Computed values

[PET-OMat-S (machine-learned potential)] PdNi6Cu2Sn3 (P-3m1), -3% biaxial strain in the (0001) plane: volume = 13.1 Å³ per atom
[PBEsol+U] TiSi3O8 (R3m): volume = 19.1 Å³ per atom
[PET-OMat-S (machine-learned potential)] In2GaN3 (P3m1): volume = 14.6 Å³ per atom
[PET-OMAD-S (machine-learned potential)] hexagonal Na3Sb (P63/mmc), -0.8% biaxial strain in the (0001) plane: volume = 28.5 Å³ per atom [experiment: unstrained Na3Sb (P63/mmc): volume = 29.48 Å³/atom (diffraction)]
[r2SCAN meta-GGA] Pb3Ti2SnO9 (P4/mmm), at 3 GPa: volume = 12.5 Å³ per atom
[PET-OMAD-S (machine-learned potential)] CaZrCd4Sb4 (P2/m), -1.5% biaxial strain in the (001) plane (remark: doubtful: it relaxed to a cell whose proportions differ from the given one's by over 8%): volume = 26.3 Å³ per atom
[DFT (PBE)] α-GeTe (R3m): volume = 28.2 Å³ per atom [experiment: GeTe (Fm-3m): volume = 27.16 Å³/atom (diffraction)]
[CHGNet 0.3.0 (machine-learned potential)] In2NP (P3m1): volume = 20.7 Å³ per atom